DFT results

Q: What does r2SCAN+D3(BJ) give for Cl substituting for Se (site 2 of 5) in Hf2Sn2S3Se5 in Pm (1 in 10) (remark: doubtful)?
A: The ΔE_sub is -1.22 eV.

Q: What does DFT-r2SCAN give for CoPdSi2 in P21, #4?
A: The DOS near EF (about ±0.2 eV) is 0.415 states/eV per atom.

Task: estimate the DFT-PBE result for CdGeHfO6Zn in R3, #146.
Answer: direction-averaged hole mass mh (harmonic mean) 2.175 mₑ and mixing energy relative to Zn2HfGeO6 and Cd2HfGeO6 in the R3 structure 21.69 meV atom⁻¹

Q: What does PBE+D3(BJ) give for S3Sb2 in Pnma, #62?
A: The crystallographic density Dx is 4.821 g/cm^3, the mean NN distance is 2.545 Å, the lattice parameter along the a axis is 11.16 Å, the unit-cell parameter b is 3.842 Å, the lattice parameter c is 10.91 Å and the mean shortest distance from S to any other atom is 2.549 Å.
Experimentally, it has a density of 4.64 g/cm³ (orthorhombic) and a = 11.32, b = 3.833, c = 11.233 Å (diffraction, on the paper's own axes).